First-principles data

Q: What does DD-r2SCANH with spin-orbit coupling give for LuBiSe3 (C2/m)?
A: The calculated bandgap energy is 1.41 eV.

Q: What does HSE give for LaSe2 (lanthanum diselenide) (P21/c)?
A: The calculated bandgap energy is 0.74 eV.
In experiments on LaSe2 (P21/c), the band gap is 1.06 eV (film, optical transmission).

Q: What does HSE give for NaLiBe2As2 (P-3m1)?
A: The calculated bandgap energy is 2.00 eV.

Task: estimate the GGA-PBE result for HfGa4 (Cmcm).
Answer: calculated bandgap energy 0.00 eV

Task: estimate the r²SCAN result for Li2Mn4CdAs4 (Pmm2).
Answer: calculated bandgap energy 0.77 eV

Task: estimate the HSE result for BaCaGa4O8 (Imm2).
Answer: calculated bandgap energy 4.93 eV

Q: What does HSE give for CaZnF4 (I41/a)?
A: The calculated bandgap energy is 7.76 eV.

Task: estimate the r2SCANh result for Cd5(BO3)3F (Cm).
Answer: calculated bandgap energy 3.15 eV

Q: What does HSEsol give for Rb2AgBr3 (Pnma)?
A: The calculated bandgap energy is 3.89 eV.

Q: What does HSE give for NaLuO2 (I41/amd)?
A: The calculated bandgap energy is 5.83 eV.

Q: What does GGA-PBE give for MgPtSi (Pnma)?
A: The calculated bandgap energy is 0.00 eV.
Experimentally, MgPtSi (phase not stated) has a band gap of 0 eV (a metal, no gap).

Q: What does r²SCAN give for EuNi2Ge2 (I4/mmm)?
A: The calculated bandgap energy is 0.00 eV.

Q: What does GW (G0W0 from r2SCAN) give for BaBeF4 (I41/a)?
A: The calculated bandgap energy is 12.14 eV.

Task: estimate the HSEsol result for CaCu2S2 (P-3m1).
Answer: calculated bandgap energy 2.43 eV

Q: What does DD-r2SCANH with spin-orbit coupling give for Sr2Bi2O3Se2 (C2)?
A: The calculated bandgap energy is 2.27 eV.

Q: What does HSE give for Na2ZrF6 (sodium hexafluorozirconate) (Fddd)?
A: The calculated bandgap energy is 9.07 eV.

Task: estimate the r²SCAN result for SmPt6In (P4/mmm) (remark: 4f levels left out).
Answer: calculated bandgap energy 0.00 eV

Q: What does HSE give for HSi2O3Br (R3)?
A: The calculated bandgap energy is 7.17 eV.

Q: What does HSE give for CsCl2 (I4/mmm)?
A: The calculated bandgap energy is 3.39 eV.

Task: estimate the HSEsol result for Mg2PdN2 (Cmc21).
Answer: calculated bandgap energy 2.44 eV

Q: What does r²SCAN give for La2MnFe3Si4 (C222)?
A: The calculated bandgap energy is 0.00 eV.

Task: estimate the GGA-PBE result for Cs2NaVO4 (P21/m).
Answer: calculated bandgap energy 3.90 eV

Task: estimate the r²SCAN result for Mn2CoNi (Fm-3m).
Answer: calculated bandgap energy 0.00 eV

Q: What does r²SCAN give for Li6MgSn (Fm-3m)?
A: The calculated bandgap energy is 0.00 eV.

Task: estimate the HSE result for NaSrAs (P-62m).
Answer: calculated bandgap energy 1.60 eV

Task: estimate the HSE result for Na2TiS3 (C2/m).
Answer: calculated bandgap energy 2.09 eV

Q: What does HSE give for Tl4BaSnTe4 (R-3m)?
A: The calculated bandgap energy is 1.07 eV.

Q: What does DD-r2SCANH with spin-orbit coupling give for LuInGa2O6 (P-3m1)?
A: The calculated bandgap energy is 4.66 eV.

Task: estimate the r²SCAN result for YAs2P3 (P21/m).
Answer: calculated bandgap energy 0.18 eV

Q: What does HSE give for SrTa2O6 (P4/mmm)?
A: The calculated bandgap energy is 3.65 eV.
Measurements on SrTa2O6 (orthorhombic, Pnma) find a band gap of 4.4 eV.

Task: estimate the HSE result for Rb2AsTe3 (P-1).
Answer: calculated bandgap energy 1.34 eV

Task: estimate the r2SCAN+rVV10 result for K2NiTe2 (Immm).
Answer: calculated bandgap energy 0.61 eV